According to mBJ, ordered Hf0.75Zr0.25O2 (P-4m2, no. 115) (biaxial ε∥ = -1.5%, (100) plane) has a theoretical minimum direct band gap of 5.358 eV.
According to GGA-PBEsol, wurtzite ZnO (P63mc, no. 186) has an atomic volume of 11.8 Å³/atom. Measurements on it find a volume of 11.90 Å³/atom (293 K, diffraction).
According to PBE0@PBE, HfO2 (P42/nmc) (-0.8% biaxial strain in the (001) plane) has a theoretical minimum direct band gap of 7.333 eV. As measured, unstrained HfO2 (monoclinic, P21/c) has a smallest direct gap of 5.61 eV (powder, 300 K, diffuse reflectance).
According to HSE06@PBE, wurtzite GaN (P63mc) has a theoretical band gap of 2.93 eV. Measurements on it find a band gap of 3.5 eV (wurtzite, 300 K).